Benchmark for BaCu(SeO3)2 (C2/c)

### Volume
| source | value | notes |
|---|---|---|
| r2SCAN+U | 16.64 Å³/atom | calculated |
| r²SCAN | 16.62 Å³/atom | calculated |
| expt. | 16.47 Å³/atom | diffraction |